Simulation summary

CdGa4P4Se (space group No. 160), constrained to the CdAl4P4Se lattice by vdW-DF-cx → theoretical VBM–CBM gap 1.11 eV
NiAs-type ScTe, +2% uniaxial strain parallel to [1-100] by HISS → theoretical VBM–CBM gap 0.00 eV
Ru2CuAl (space group No. 99) by PET-MAD-S 1.6 (machine-learned potential) → elastic stiffness coefficient c44 166.7 GPa, Poisson's ratio (Hill) 0.277, polycrystalline P-wave velocity 5.982 km s⁻¹, polycrystalline transverse sound velocity 3.324 km s⁻¹, elastic Debye temperature θ_D 468.2 K
Rh3Sn (space group Pm-3m), on the lattice of Ni3Sn by DFT (r2SCAN) → mean density of states in a window of roughly ±0.2 eV centred on E_F 0.682 states/eV per atom, average electron speed at the Fermi level 4.560 10⁵ m/s, orientationally averaged unscreened plasma frequency 6.021 eV, ρ_0λ averaged over transport directions 7.663 10⁻¹⁶ Ω m²
InAl3N4 (space group Amm2), -1.5% biaxial strain in the (001) plane by DFT (r2SCAN) → length of lattice vector a 3.145 Å, lattice constant b 6.324 Å, unit-cell edge length c 9.225 Å, calculated density 4.558 g/cm^3, average nearest-neighbor distance ⟨d_NN⟩ 1.909 Å, shortest N–neighbor distance in the first coordination shell 1.842 Å
Ta3Cu2Al3 (space group No. 156) by EAM (force field) → lowest zone-center optical phonon frequency (negative if imaginary) 45.39 cm⁻¹
MnNi7 (space group No. 225) by HSE03 → atomic volume 11.3 Å^3/atom
Ta2Mn (space group I4/mmm) by DFT-PBEsol → elastic Debye temperature θ_D 348.5 K
Co4Zn (space group No. 87) by DFT-PBEsol → theoretical VBM–CBM gap 0.00 eV
ScZrCu2Ga2 (space group No. 187), constrained to the YZrCu2Ga2 lattice by WC → theoretical VBM–CBM gap 0.00 eV
Al4AsS3 (space group No. 139), +2.4% uniaxial strain parallel to [001] by HSEsol → atomic volume 17.1 Å^3/atom
HfScTa2Ga2 (space group Imma) by SG4 → mean density of states in a window of roughly ±0.4 eV centred on E_F 0.772 states/eV per atom
TaWSe3S (space group Pm), -0.75% biaxial strain in the (001) plane by r2SCAN+D3(BJ) → mean density of states in a window of roughly ±0.2 eV centred on E_F 0.472 states/eV per atom, ΔE vs. the undeformed cell 1.765 meV per atom, average in-plane stress (σ_xx + σ_yy)/2 (tensile > 0) -1.822 GPa
ZrTiSi (space group I4/mmm) by rev-vdW-DF2 → mean density of states in a window of roughly ±0.2 eV centred on E_F 0.906 states/eV per atom
W2Co (space group Cmmm) by hybrid DFT (HSE06) → formation energy from the elements 0.55 eV/atom
CoPdNi2 (space group R3m), +2.4% biaxial strain in the (0001) plane, other dimensions held by hybrid DFT (HSE06) → mean density of states in a window of roughly ±0.2 eV centred on E_F 0.319 states/eV per atom, spin polarization ratio near the Fermi energy -23.89 %, maximum local spin moment 2.248 μB, ΔE vs. the undeformed cell 35.40 meV per atom, average in-plane stress (σ_xx + σ_yy)/2 (tensile > 0) 9.950 GPa
TiTa2Nb3N6 (space group No. 156) by r2SCAN+D3(BJ) → theoretical VBM–CBM gap 0.00 eV
ThNF (space group No. 166), +2.25% (0001) biaxial strain by hybrid DFT (HSE06) → lowest zone-center optical phonon frequency (negative if imaginary) 97.00 cm⁻¹
bismuthinite (Bi2S3) by r2SCAN+D3(BJ) → first-shell Bi bond distance (max.) 3.412 Å
VMo2 (space group No. 164) by DFT-PBEsol → resistivity ρ at 300 K 4.9 uOhm cm
Cr8Al3B (space group No. 89) by hybrid DFT (HSE06) → lowest zone-center optical phonon frequency (negative if imaginary) -78.50 cm⁻¹
Li3YP2 (space group No. 164) by DFT-PBEsol → bulk modulus 66 GPa
Mg2Pb3 (space group No. 166) by hybrid DFT (HSE06) (remark: doubtful) → mean density of states in a window of roughly ±0.2 eV centred on E_F 0.386 states/eV per atom
SnPtO4 (space group No. 10) by MACE-MPA-0 (machine-learned potential) (remark: doubtful; without LO-TO splitting) → top zone-centre optical mode 695 cm⁻¹
Ca4TeSeF4 (space group Cmmm) by hybrid DFT (HSE06) (remark: doubtful: it includes the strain energy of another functional's geometry) → mixing energy relative to Ca2TeF2 and Ca2SeF2 in the I4/mmm structure 8.763 meV per atom
Rb2InScS4 (space group P-3m1) by optB88-vdW → atomic volume 25.2 Å^3/atom
HfRu2TiO8 (space group No. 35) by DFT (r2SCAN) → calculated density 7.031 g/cm^3, average nearest-neighbor distance ⟨d_NN⟩ 1.950 Å, length of lattice vector a 6.605 Å, lattice constant b 6.608 Å, unit-cell edge length c 6.022 Å, average of the 6 shortest interatomic distances from the Ru site 1.980 Å
Ba2ZnSeO6 (space group No. 225) by DFT-PBEsol → lowest zone-center optical phonon frequency (negative if imaginary) 132.4 cm⁻¹
SrCa3Ni4C4 (space group I-42m) by hybrid DFT (HSE06) → mean density of states in a window of roughly ±0.4 eV centred on E_F 0.302 states/eV per atom, highest Γ-point phonon frequency of the simulation cell 809.6 cm⁻¹, mixing energy relative to CaNiC and SrNiC in the P42/mmc structure 4.828 meV per atom
CClF3 (space group No. 36), at a pressure of 2 GPa by MVS → theoretical VBM–CBM gap 7.90 eV
α-PbO2-type GeO2 (space group Pbcn), +4.5% shear strain between [010] and [100] by DFT (LDA) → theoretical VBM–CBM gap 1.78 eV; vs experimental value: unstrained GeO2 (rutile, P42/mnm): band gap = 4.6 eV (single crystal, spectroscopic ellipsometry)
SrIrSn (space group No. 129) by DFT (LDA) → mean density of states in a window of roughly ±0.2 eV centred on E_F 0.577 states/eV per atom